Calculated properties

We ran LDA on TiTaMo2 (Pmmm) and found that its electronic density of states near the Fermi level (within about 0.2 eV) is 1.098 states/eV per atom and its average electron speed at the Fermi level is 4.887 10⁵ m/s.
When PdCrO₂ (C2/m) (+3% strain along the [010] axis, no transverse cell relaxation) is calculated with PBE, the theoretical bandgap energy is 0.0 eV. Experiment gives unstrained PdCrO2 (R-3m) a band gap of 0 eV (a metal, no gap).
We ran PET-MAD-S 1.6 (machine-learned potential) on NaSrP (P6̄2m) (remark: without LO-TO splitting) and found that its top zone-centre optical mode is 254 cm⁻¹.
We ran PBEsol on AlGaO₃ (R3̄) ((0001) in-plane biaxial strain of -1.5%) and found that its orientationally averaged effective hole mass (harmonic average) is 1.583 m0, its strain energy per atom is 7.043 meV per atom and its ⟨σ_∥⟩ (tension positive) is -8.023 GPa.
We ran PBE+U on NaFeHfO₄ (Pmc2₁) and found that its E_f is -2.7 eV atom⁻¹.
We ran r2SCAN on GeSi₂ (P3̄m1) ((0001) biaxial strain, ε_∥ = +2%, ε_⊥ = 0) and found that its wavenumber of the lowest-lying optical phonon at the Brillouin zone centre (negative if imaginary) is 78.86 cm⁻¹.
When Mg₃FeSi₂O₈ (Pmc2₁) ((001) in-plane biaxial strain of +2%) is calculated with RPBE, the highest spin moment of any atom is 3.646 Bohr magnetons.
We ran PBEsol on CdZnSnO₄ (Imma) and found that its volume per atom is 13 A^3/atom.
When Hf3ZrCN3 (R3m) is calculated with PET-OMat-S (machine-learned potential), the volume per atom is 12 A^3/atom.
We ran PBE+D3(BJ) on TaPtS₄ (P2/m) (at the lattice parameters of VPtS₄) and found that its Fermi-level density of states is 0.682 states/eV per atom.
We ran SCAN on Al₃P₂As (P3m1) ((0001) in-plane biaxial strain of +1.6%) and found that its theoretical lowest direct bandgap is 2.709 eV.
We ran GFN1-xTB (tight binding) on cubic boron monoarsenide ((001) in-plane biaxial strain of -0.5%) and found that its strain energy per atom is 0.676 meV per atom and its ⟨σ_∥⟩ (tension positive) is -1.657 GPa.
When In₅ScN₆ (R3) is calculated with PBEsol, the volume per atom is 15 A^3/atom.
We ran PBE on Hf₂TiNb₂N₅ (Immm) ((010) in-plane biaxial strain of +1.5%) and found that its electronic density of states near the Fermi level (within about 0.2 eV) is 0.440 states/eV per atom, its strain energy per atom is 9.776 meV per atom and its ⟨σ_∥⟩ (tension positive) is 9.046 GPa.
We ran PBE on Ca₂ZrMnBi₄ (P4̄m2) (remark: doubtful: it includes the strain energy of another functional's geometry) and found that its E_f is -0.4 eV atom⁻¹.
We ran PET-OMat-S (machine-learned potential) on Al₃PAs₂ (Cmc2₁) (+3% [010] uniaxial strain) and found that its volume per atom is 23 A^3/atom.